{"formula": "CdSbAs", "sg": "No. 5", "xc": "r2SCAN+rVV10", "formation energy [eV per atom]": -0.07}
{"formula": "hexagonal GaTe", "sg": "P63/mmc", "xc": "HSE06", "complexity factor of the holes in HSE06": 1.4, "hole mass in HSE06, in the lightest direction [mₑ]": 0.13, "hole mass in HSE06, in the heaviest direction [mₑ]": 0.65, "least vertical distance from the holes' band to the next, near its edge, in HSE06 [eV]": 0.76, "assured complexity factor of the holes in HSE06": 1.4, "assured density-of-states mass of the holes in HSE06 [mₑ]": 0.34}
{"formula": "Pd7Se2", "sg": "P21/c", "xc": "r2SCAN", "ratio of the second-greatest to the greatest of the three principal plasma energies": 0.98, "share of sunlight that a flat surface absorbs [%]": 43, "transmittance of daylight through a film 10 nm thick [%]": 27, "plasmonic quality −ε1/ε2 at 633 nm": 0.06, "reflectance at 633 nm [%]": 53, "contrast of the reflectance between polarisations at 633 nm [points]": 3}
{"formula": "ErNiSn", "sg": "No. 62", "xc": "r2SCAN", "ratio of the second-greatest to the greatest of the three principal plasma energies": 0.76, "share of sunlight that a flat surface absorbs [%]": 50, "transmittance of daylight through a film 10 nm thick [%]": 33, "plasmonic quality −ε1/ε2 at 250 nm": 0.058, "reflectance at 250 nm [%]": 42, "contrast of the reflectance between polarisations at 250 nm [points]": 3}
{"formula": "BaRh₂Si₂", "sg": "No. 14", "xc": "Meep, on r2SCAN", "wire-grid extinction ratio at 365 nm [dB]": 19.6, "wire-grid transmittance at 365 nm [%]": 64}
{"formula": "wurtzite-stannite copper cadmium germanium sulfide", "sg": "No. 31", "xc": "r2SCAN+D4", "net magnetic moment [μB per atom]": 0.00}
{"formula": "TiV₂C₂", "sg": "No. 71", "xc": "r2SCAN", "bulk modulus [GPa]": 213}
{"formula": "Fe₉Ga₇O₂₄", "sg": "No. 1", "xc": "r2SCAN+U", "density [g/cm³]": 5.43, "energy above competing phases [meV/atom]": 18}
{"formula": "La₂Ga₂Si₃", "sg": "No. 12", "xc": "r2SCAN", "formation energy [eV per atom]": -0.56}
{"formula": "potassium pentazolate", "sg": "No. 62", "xc": "r2SCAN", "shear modulus [GPa]": 8, "Young's modulus [GPa]": 20}
{"formula": "NaNdFeWO₆", "sg": "No. 4", "xc": "r2SCAN+U", "bulk modulus [GPa]": 133}
{"formula": "Sr₂AuSb", "sg": "No. 225", "xc": "r2SCAN+rVV10", "calculated band gap [eV]": 0.80}
{"formula": "BaZn₃Al₂", "sg": "No. 63", "xc": "r2SCAN+rVV10", "shear modulus [GPa]": 30, "Young's modulus [GPa]": 77}
{"formula": "HfO2", "sg": "P42/nmc", "expt.": "HfO2 (monoclinic, P21/c): band gap 5.31 eV (powder, 300 K, diffuse reflectance)", "xc": "HSE06", "calculated band gap [eV]": 6.34}
{"formula": "AgZnGaSe₃", "sg": "No. 8", "xc": "HSE06", "calculated least direct gap [eV]": 1.18}
{"formula": "Mg₃WN₄", "sg": "No. 31", "xc": "Boltzmann equation in r2SCAN", "share of the lattice thermal conductivity that is tunnelling between modes at 300 K by the Boltzmann equation in r2SCAN [%]": 0.62, "ratio of the best direction's lattice thermal conductivity to the worst's at 300 K by the Boltzmann equation in r2SCAN": 1.29, "lattice thermal conductivity in its worst direction at 300 K by the Boltzmann equation in r2SCAN [W/(m K)]": 31.36, "mean width of the phonons, as a share of their frequency, at 300 K by the Boltzmann equation in r2SCAN [%]": 0.65, "mean lattice thermal conductivity in r2SCAN at 300 K [W/(m K)]": 36.8}
{"formula": "In2V2O7", "sg": "C2/m", "case": "double counting: fixed, bands: r2scan, kelvin: 600, wavelength: 633", "xc": "r2SCAN+DMFT at 600 K with no U on the anions and a fixed double counting", "remark": "as a metal, which may be false", "paramagnet's gap in DMFT's optics [eV]": 0.0, "reflectance at 633 nm by DMFT [%]": 13, "absorption coefficient at 633 nm by DMFT [per μm]": 7.0, "weight of the conductivity under 0.5 eV by DMFT, as a share of the bands' [%]": 53, "solar absorptance of a metal's flat surface by DMFT [%]": 82, "daylight transmittance of a metal's 10 nm film by DMFT [%]": 85}
{"formula": "BaZn₂O₃", "sg": "No. 33", "case": "temperature: 300", "xc": "r2SCAN", "lattice thermal conductivity in its best direction at 300 K by the Boltzmann equation in r2SCAN [W/(m K)]": 2.55, "mean lattice thermal conductivity with one isotope of each element at 300 K by the Boltzmann equation in r2SCAN [W/(m K)]": 2.14, "share of the heat-carrying phonons' scattering that is by four-phonon collisions at 300 K by the Boltzmann equation in r2SCAN [%]": 9.7, "free path beyond which half of the heat is carried at 300 K by the Boltzmann equation in r2SCAN [nm]": 18.5, "lattice thermal conductivity along a at 300 K by the Boltzmann equation in r2SCAN [W/(m K)]": 1.91, "lattice thermal conductivity along b at 300 K by the Boltzmann equation in r2SCAN [W/(m K)]": 1.89}
{"formula": "Ho₃N₂", "sg": "No. 164", "xc": "r2SCAN", "shear modulus [GPa]": 60, "Young's modulus [GPa]": 151}
{"formula": "SrW₂O₆", "sg": "No. 12", "xc": "r2SCAN", "lattice thermal conductivity in its best direction at 300 K by the Boltzmann equation in r2SCAN [W/(m K)]": 7.58}
{"formula": "ScNb₂O₆", "sg": "No. 14", "xc": "r2SCAN", "remark": "the magnetic order is undecided", "largest atomic moment [μB]": 0.22, "magnetisation [T]": 0.10, "size of the spin polarisation at Fermi level [%]": 70, "lead of parallel spins over the best other order [meV per magnetic atom]": 2}
{"formula": "AgOF(001) slab", "sg": "No. 14", "xc": "r2SCAN", "remark": "may be polar", "surface energy [J/m²]": 0.34}
{"formula": "NaSb₂Te₄", "sg": "No. 166", "xc": "r2SCAN+rVV10", "net magnetic moment [μB per atom]": 0.00}
{"formula": "ZrPtSn", "sg": "F-43m", "xc": "r2SCAN+rVV10", "lattice thermal conductivity in its best direction at 300 K by the Boltzmann equation in r2SCAN [W/(m K)]": 17.49, "rise in the lattice thermal conductivity in r2SCAN with dispersion forces at 300 K with one isotope of each element [%]": 5.45}